demicheleite-(Cl) (bismuth sulfochloride) [Pnma, no. 62], at 6 gigapascals | PET-MAD-S 1.6+D3(BJ) (machine-learned potential) | volume 22.3 Å³/atom; vs experimental value: BiSCl (Pnma) at ambient pressure: volume = 25.33 Å³/atom (diffraction)
manganese molybdate [Cmmm, no. 65] | DFT (LDA) | volume 9.7 Å³/atom; vs experimental value: MnMoO4 (C2/m): volume = 14.23 Å³/atom (diffraction)
TiWCo₄ [F-43m, no. 216], -1% [110] uniaxial strain | DFT-PBE | volume 12.0 Å³/atom
MgZnO2 [R3m] | DFT-PBEsol | volume 11.8 Å³/atom